DFT results

HSE06 run on beta-PbO2 (P42/mnm) finished: mean atomic volume = 13.8 Å³ per atom; vs experiment: volume 13.88 Å³/atom (diffraction)
PBEsol run on Fr5HBr4 (I4/m) (remark: without LO-TO splitting) finished: highest optical phonon frequency at Γ = 411 cm^-1
PET-MAD-S 1.6 (machine-learned potential) run on ordered TaHfGe0.5Si0.5 (P4mm) finished: incompressibility = 154 GPa
r2SCAN run on L21 MnCo2Al finished: mean atomic volume = 11.3 Å³ per atom
LDA run on Zr3PtNi2Zn3 (P-62m) finished: DOS within ~0.2 eV of E_F = 0.699 states/eV per atom
HSE06 run on PdCo8 (I4/mmm), +2% biaxial strain in the (001) plane (remark: doubtful: it relaxed to a cell whose proportions differ from the given one's by over 8%) finished: mean atomic volume = 12.4 Å³ per atom
rev-vdW-DF2 run on NbSi (Cmcm) (remark: doubtful: it includes the strain energy of another functional's geometry) finished: ΔH_f = -0.52 eV per atom
MACE-MPA-0 (machine-learned potential) run on BaSrZn2O2S2 (P3m1) finished: lowest ω_opt(Γ) (< 0 if imaginary) = 51.05 cm^-1
PBEsol+DMFT run on Sr2Ni2Ru2Si3Ge (C2), +1.5% biaxial strain in the (001) plane finished: largest screened d-shell local moment in the paramagnetic phase = 0.064 Bohr magnetons, largest instantaneous d-shell moment m_inst = 1.412 Bohr magnetons, ratio of the quasiparticle effective mass to the band mass = 1.111
r2SCAN+rVV10 run on MgScPdSn (F-43m) finished: DOS within ~0.2 eV of E_F = 0.376 states/eV per atom
HISS+SOC run on Ag3Mg2BiO6 (C2/m) finished: calculated band gap = 2.33 eV
PBEsol run on KAlSbH (R3m), -1% biaxial strain in the (0001) plane finished: mean atomic volume = 25.2 Å³ per atom